Simulation summary

crystal & space group & case & theory & remark & result & measured \\
\hline
orthorhombic Sn3ZnO4 & Amm2 & - & rVV10 & - & V/N 18.4 Å^3/atom & - \\
Pd8Cd & I4/mmm & - & r²SCAN & - & average DOS within approximately ±0.2 eV of the Fermi level 1.284 states/eV per atom & - \\
monoclinic CdSiO3 & - & under uniaxial strain of -2% in the [010] direction & HSE06 & - & conduction-band effective mass 0.39 m_0 & - \\
SrHgGeSe4 & Ama2 & at 1 GPa & PBEsol & - & theoretical lowest direct bandgap 1.019 eV & SrHgGeSe4 (Ama2) at ambient pressure: band gap 2.42 eV (powder) \\
tetragonal Cs2I3BrF2 & I4mm & - & r²SCAN & - & elastic stiffness c11 17.70 GPa; elastic stiffness c12 9.13 GPa; elastic stiffness c13 6.88 GPa; elastic stiffness c33 50.23 GPa; elastic stiffness c44 -0.16 GPa & - \\
tetragonal TaAl8 & I4/mmm & - & MS2 & - & average DOS within approximately ±0.2 eV of the Fermi level 0.564 states/eV per atom & - \\
orthorhombic Sc2Sb2Se3Te3 & Imm2 & - & HSE06 & doubtful: it includes the strain energy of another functional's geometry & E_f -0.65 eV/atom & - \\
Ti2SiGeO8 & I-4m2 & on the lattice of Zr2SiGeO8 & TPSS & - & theoretical bandgap energy 2.18 eV & - \\